{"formula": "ordered Ga₀.₅Al₁.₅BAs₂P", "sg": "Cm", "xc": "WC", "remark": "doubtful: it includes the strain energy of another functional's geometry", "enthalpy of mixing ΔH_mix from the Cm end members GaAl₃B₂P₆ and GaAl₃B₂As₆ [meV/atom]": 2.767}
{"formula": "ordered Ge₀.₇₅Si₀.₂₅", "sg": "P6₃mc", "case": "(101̄0) surface, film thickness: 7.0 Å, termination: H", "xc": "PBE", "ionization potential (IP) [eV]": 4.6}
{"formula": "ordered Ti₀.₅Zr₀.₅S₂", "sg": "P3m1", "xc": "PBE+D3(BJ)", "a-axis lattice constant [Å]": 3.515, "c-axis length [Å]": 11.43}
{"formula": "TiFeS₂", "sg": "P3̄m1", "case": "(101̄0) surface, 5.8 Å thick film", "xc": "PET-OMat-S (machine-learned potential)", "specific surface energy [J m⁻²]": 0.5}
{"formula": "BaSrZrTiO6", "sg": "Pmmm", "xc": "MACE-MPA-0 (machine-learned potential)", "average volume per atom [Å3/atom]": 14}
{"formula": "SnGe₉Si₂", "sg": "P3m1", "case": "neutral Sn-on-Ge antisite (site 5 of 9), 36-atom cell, chemical potentials of the pure elements", "xc": "SCAN", "remark": "doubtful: it includes the strain energy of another functional's geometry", "formation energy [eV]": 0.3}
{"formula": "Ga₃AsSb₂", "sg": "Imm2", "case": "(100) surface, 8.6 Å thick film", "xc": "HSE03", "EA [eV]": 3.8}
{"formula": "ZrW₂", "sg": "I4₁/amd", "case": "neutral vacant W site, biaxially strained by -2.4% in the (001) plane, supercell of 24 atoms, tungsten-rich", "xc": "LAK", "remark": "doubtful: it includes the strain energy of another functional's geometry", "formation energy [eV]": 4.1}
{"formula": "TaMoS₃Se", "sg": "P3m1", "case": "neutral Mo-on-S antisite (site 1 of 3), 24-atom cell, chemical potentials of the pure elements", "xc": "PBE", "remark": "doubtful: it includes the strain energy of another functional's geometry", "formation energy [eV]": 4.1}
{"formula": "ordered Sn₀.₂₅Si₀.₂₅Ge₀.₅O₂", "sg": "P1̄", "xc": "LDA", "remark": "doubtful: it includes the strain energy of another functional's geometry", "enthalpy of mixing ΔH_mix from the P21/c end members SnGeO₄ and SiGeO₄ [meV/atom]": -8.271}
{"formula": "auricupride (AuCu₃)", "case": "(111) surface, 8.6 Å thick film", "measured": "bulk AuCu3 (Pm-3m): band gap 0 eV (a metal, no gap)", "xc": "SCAN", "calculated band gap [eV]": 0.0}
{"formula": "ordered BiBr₀.₅I₂.₅", "sg": "Cm", "case": "sheet, 1L nanosheet", "xc": "r2SCAN+rVV10", "remark": "doubtful: it includes the strain energy of another functional's geometry", "formation enthalpy [eV per atom]": -0.8}
{"formula": "ordered In₀.₅Ga₀.₅S₀.₅Se₀.₅", "sg": "P3m1", "case": "sheet, 3-layer", "xc": "PBE+D3(BJ)", "remark": "doubtful", "ionization potential (IP) [eV]": 5.4}
{"formula": "K₂PtC₂", "sg": "P3̄m1", "case": "(112̄0) surface, 10.2 Å thick film", "xc": "HSE06@PBE", "calculated band gap [eV]": 1.4}
{"formula": "corundum-type Ga₂O₃", "measured": "Ga2O3 (alpha, corundum, R-3c): static permittivity 18.01 (film, along c, 300 K, infrared ellipsometry with LST relation)", "xc": "PBEsol", "static dielectric constant": 15}
{"formula": "ordered CdS₀.₅Se₀.₅", "sg": "R3m", "case": "(112̄0) surface, 4.2 Å thick film", "xc": "PBEsol", "EA [eV]": 3.8}